DFT results

TASK gives ordered In<sub>0.5</sub>Ga<sub>0.5</sub>Se (P4<sub>2</sub>/m, tetragonal) a reciprocal of the direction-averaged inverse hole effective mass of 1.075 mₑ and a median energy of optical excitations of 6.122 eV.

HSE06 predicts that CaInAlSe<sub>4</sub> (I-4, tetragonal) (+2% (100) biaxial strain) has a mean atomic volume of 30.6 A^3/atom.

vdW-DF3-opt2 gives η-AuSn<sub>4</sub> (Ccce, orthorhombic) (shear strain of +1.8% between the [001] and [100] directions) a density of states within about 0.2 eV of the Fermi energy of 0.453 states/eV per atom.

revTPSS gives CuSn<sub>6</sub>Sb<sub>2</sub> (P-62m, hexagonal) (remark: doubtful) a density of states within about 0.2 eV of the Fermi energy of 0.465 states/eV per atom.

MACE-MPA-0 (machine-learned potential) gives SrPbHf<sub>2</sub>O<sub>6</sub> (Imm2, orthorhombic) a mean atomic volume of 14.1 A^3/atom.

PBEsol gives CsCuCoS2 (I-4m2) (+3% uniaxial strain along [001]) a density of states within about 0.2 eV of the Fermi energy of 0.832 states/eV per atom, a spin polarization near E<sub>F</sub> of -53.88 %, a maximum local spin moment of 1.853 μB, a strain-induced change in total energy of 2.676 meV/atom and a uniaxial stress (tension positive) of 1.564 GPa.

r2SCAN+D3(BJ) predicts that PtSn<sub>2</sub>Nb<sub>2</sub>S<sub>10</sub> (P-3m1, trigonal) (at 4 GPa) has an a of 3.487 Å, a cell length c of 27.19 Å, a crystallographic density D<sub>x</sub> of 5.446 g/cm^3, a mean nearest-neighbor separation of 2.473 Å, a smallest first-neighbour distance of tin of 2.514 Å and a maximum distance from Sn to its first-shell neighbors of 2.514 Å.

evGW@r2SCAN predicts that C<sub>6</sub>H<sub>2</sub>B<sub>2</sub>Cl<sub>2</sub>O<sub>4</sub> (P-1, triclinic) (at 2 GPa) has a calculated E<sub>g</sub>^dir of 6.295 eV.

r²SCAN predicts that NaCl-type YP has a crystallographic density D<sub>x</sub> of 4.341 g/cm^3, a mean nearest-neighbor separation of 2.841 Å, an a of 5.682 Å and an average distance from the P site to its 6 nearest neighbors of 2.841 Å. In the lab, it shows a density of 4.388 g/cm³ (X-ray) and a = 5.661 Å (X-ray diffraction).

GW (G0W0 from r2SCAN) gives Zn<sub>2</sub>SnGeW<sub>2</sub>O<sub>12</sub> (P-3, trigonal) a calculated E<sub>g</sub>^dir of 3.987 eV.

PET-OMAD-S (machine-learned potential) gives MgZnSiAl<sub>2</sub> (I4mm, tetragonal) (remark: without LO-TO splitting) an ω<sub>max</sub>(Γ) of 388 cm⁻¹.

PBEsol gives La2Pd4Al3Si (P-4m2) a mean atomic volume of 18.9 A^3/atom.

HSE06 predicts that Ti<sub>8</sub>C<sub>2</sub>N<sub>3</sub> (C2/m, monoclinic) has a density of states within about 0.4 eV of the Fermi energy of 0.376 states/eV per atom.

PBEsol gives BaPbGe<sub>2</sub>O<sub>6</sub> (Fm-3m, cubic) (keeping the SrPbGe<sub>2</sub>O<sub>6</sub> lattice) a calculated band gap of 0.00 eV.

PBEsol predicts that Sc<sub>4</sub>AuCu<sub>2</sub>Zn (R-3m, rhombohedral) has an E<sub>f</sub> of -0.44 eV atom⁻¹.

HSE06 gives LuCoGa<sub>5</sub> (P4/mmm, tetragonal) a density of states within about 0.2 eV of the Fermi energy of 0.206 states/eV per atom.

SevenNet-0 (machine-learned potential) predicts that TlVF<sub>6</sub> (R-3, rhombohedral) (remark: doubtful: it relaxed to a cell whose proportions differ from the given one's by over 8%; without LO-TO splitting) has an ω<sub>max</sub>(Γ) of 567 cm⁻¹.

r²SCAN predicts that tetragonal perovskite BaTiO<sub>3</sub> has a total-energy difference E − E_Amm2 of 1.57 meV/atom.

r²SCAN predicts that Ru<sub>9</sub>Pt (P-6m2, hexagonal) has a mean atomic volume of 13.7 A^3/atom.

PBEsol predicts that Ga4AlAs3Sb2 (Imm2) (+1.5% biaxial strain in the (100) plane) has a mean atomic volume of 25.5 A^3/atom.

r2SCAN+rVV10 gives C2Cl6Zn (P21/c) (at 2 GPa) an electron band mass of 1.42 mₑ.

r²SCAN gives Zn3Hg2STe4 (R3m) (remark: without LO-TO splitting) an ω<sub>max</sub>(Γ) of 264 cm⁻¹.

optB86b-vdW gives TiCoNiAl (P4222) a density of states within about 0.4 eV of the Fermi energy of 0.841 states/eV per atom.

PET-OMat-S (machine-learned potential) predicts that BaMn<sub>2</sub>N<sub>3</sub> (Cmcm, orthorhombic) has a mean atomic volume of 15.4 A^3/atom.

r2SCAN+rVV10 predicts that C<sub>10</sub>H<sub>10</sub>O<sub>2</sub>S<sub>2</sub> (C2/c, monoclinic) (-0.75% (010) biaxial strain) has a mean atomic volume of 10.0 A^3/atom. In the lab, unstrained C10H10O2S2 (C2/c) shows a volume of 10.54 Å³/atom (153 K, diffraction).

MS-B86bl gives K2NbCl2Br4 (C2/m) (at 1.5 GPa) a density of states within about 0.2 eV of the Fermi energy of 0.947 states/eV per atom.

rVV10 gives Y<sub>2</sub>OS<sub>2</sub> (P4/nmm, tetragonal) (keeping the Bi<sub>2</sub>OS<sub>2</sub> lattice) (remark: doubtful: the gap is so narrow that the bands may be inverted) a reciprocal of the direction-averaged inverse hole effective mass of 1.129 mₑ.

r2SCAN+rVV10 gives ScBi<sub>2</sub>S<sub>4</sub> (R-3m, rhombohedral) a density of states within about 0.2 eV of the Fermi energy of 0.393 states/eV per atom.

r²SCAN gives ordered Hf<sub>0.25</sub>Ti<sub>0.75</sub>Se<sub>2</sub> (C2/m, monoclinic) (at 0.5 GPa) a maximum distance from Se to its first-shell neighbors of 2.682 Å and a relative volume change of -0.818 %.

LDA gives Ga2AlBN4 (P-6m2) a calculated band gap of 1.34 eV.

r²SCAN gives CrSn2 (P6222) (+0.75% biaxial strain in the (0001) plane) (remark: doubtful) a strain-induced change in total energy of 0.904 meV/atom and an average in-plane stress (σ<sub>xx</sub> + σ<sub>yy</sub>)/2 (tensile > 0) of 0.864 GPa.

HSE06 gives Pt2Si (I4/mmm) (+1% uniaxial strain along [110]) a density of states within about 0.2 eV of the Fermi energy of 0.211 states/eV per atom, an average Fermi velocity of 12.26 10⁵ m/s, a strain-induced change in total energy of 1.839 meV/atom and a uniaxial stress (tension positive) of 3.865 GPa.